Computed values

hcp elemental cadmium (No. 194) by AM05 -> cell volume per atom 21 Å³/atom [expt.: volume 21.59 Å³/atom (diffraction)]
CuLa<sub>2</sub>RhSb<sub>4</sub> (No. 115) by revPBE -> cell volume per atom 26 Å³/atom
ordered AlP<sub>0.5</sub>As<sub>0.5</sub> (No. 115) by PET-MAD-S 1.6 (machine-learned potential) -> cell volume per atom 22 Å³/atom
M'-type lutetium orthotantalate, at 5 GPa by DFT (PBE) -> cell volume per atom 12 Å³/atom [expt.: LuTaO4 (P2/c) at ambient pressure: volume 11.92 Å³/atom (diffraction)]
C<sub>4</sub>HfNb<sub>2</sub>Ti (No. 12), -1.5% biaxial strain in the (100) plane by DFT (PBEsol) -> cell volume per atom 11 Å³/atom
GeNbSiTi (No. 25), -1% biaxial strain in the (001) plane by DFT (r2SCAN) -> cell volume per atom 16 Å³/atom
Hf3ZrO8 (I-42m), -2% uniaxial strain along [001] by MACE-MPA-0 (machine-learned potential) -> cell volume per atom 11 Å³/atom
Mo<sub>2</sub>Si<sub>8</sub>TaW (No. 47), -0.75% biaxial strain in the (100) plane by DFT (r2SCAN) -> cell volume per atom 14 Å³/atom
In2GaAlO6 (P-6m2), +2.4% uniaxial strain along [0001] by DFT (PBEsol) -> cell volume per atom 11 Å³/atom
Al<sub>10</sub>NbTi (No. 149) by PET-OMat-S (machine-learned potential) -> cell volume per atom 16 Å³/atom
yttrium monoaluminate (No. 167), -1.2% uniaxial strain along [0001] by DFT (PBEsol) -> cell volume per atom 10 Å³/atom [expt.: unstrained YAlO3 (P63/mmc): volume 12.34 Å³/atom (diffraction)]
SnSi4Ge5 (Cm), -0.75% uniaxial strain along [010] by GFN1-xTB (tight binding) -> cell volume per atom 24 Å³/atom
AsO<sub>8</sub>TaY<sub>2</sub> (No. 8), -1% biaxial strain in the (100) plane by PET-OMAD-S (machine-learned potential) -> cell volume per atom 12 Å³/atom
O<sub>6</sub>Si<sub>2</sub>Ti (No. 21) by rSCAN -> cell volume per atom 16 Å³/atom
B3 zinc monoxide by DFT (LDA) -> cell volume per atom 11 Å³/atom [expt.: ZnO (P63mc): volume 11.90 Å³/atom (298 K, diffraction)]
BrCu<sub>2</sub>N (No. 115) by DFT (PBE) -> cell volume per atom 17 Å³/atom
wurtzite tin monocarbide by DFT (PBE) -> cell volume per atom 16 Å³/atom
AlMn (No. 123) by DFT (PBEsol) (remark: not the ground state) -> cell volume per atom 12 Å³/atom
lanthanum yttriate (No. 156) by DFT (PBE) -> cell volume per atom 15 Å³/atom
AlCu<sub>2</sub>InO<sub>4</sub> (No. 164) by MACE-MPA-0+D3(BJ) (machine-learned potential) -> cell volume per atom 12 Å³/atom
double perovskite BiCl<sub>6</sub>Cs<sub>2</sub>Cu (No. 225) by DFT (r2SCAN) -> cell volume per atom 29 Å³/atom
Al<sub>3</sub>In<sub>2</sub>N<sub>7</sub>Sc<sub>2</sub> (No. 160), +3% biaxial strain in the (0001) plane by DFT (PBEsol) -> cell volume per atom 11 Å³/atom
Al<sub>2</sub>BaO<sub>6</sub>Zr (No. 155) by MACE-MPA-0 (machine-learned potential) -> cell volume per atom 11 Å³/atom
O<sub>4</sub>Sn<sub>3</sub>Zn (No. 25), +1% biaxial strain in the (001) plane by PBE+D3 -> cell volume per atom 18 Å³/atom
zirconium disulphide (No. 164), at 3 GPa by r2SCAN+rVV10 -> cell volume per atom 21 Å³/atom
CoNb<sub>2</sub>Ru<sub>3</sub>Ti<sub>2</sub> (No. 69), -1.5% biaxial strain in the (100) plane by DFT (PBEsol) (remark: doubtful) -> cell volume per atom 14 Å³/atom
monoclinic copper difluoride by SevenNet-0 (machine-learned potential) (remark: not the ground state) -> cell volume per atom 12 Å³/atom [expt.: volume 11.57 Å³/atom (diffraction)]
Al<sub>3</sub>Ir<sub>2</sub>Mn<sub>3</sub> (No. 187), -1% uniaxial strain along [0001] by DFT (PBE) -> cell volume per atom 15 Å³/atom
ScGaO3 (P63/mmc), -1% biaxial strain in the (0001) plane by PET-OMat-S (machine-learned potential) -> cell volume per atom 11 Å³/atom
GeS<sub>5</sub>Se<sub>5</sub>Sn<sub>4</sub> (No. 156), -1% uniaxial strain along [11-20] by PET-OMat-S+D3(BJ) (machine-learned potential) -> cell volume per atom 23 Å³/atom
MoO<sub>2</sub>Se (No. 123) by PET-OMat-S (machine-learned potential) -> cell volume per atom 18 Å³/atom
iron platinum (No. 221) by DFT (PBEsol) (remark: not the ground state) -> cell volume per atom 14 Å³/atom [expt.: FePt (P4/mmm): volume 13.80 Å³/atom (diffraction)]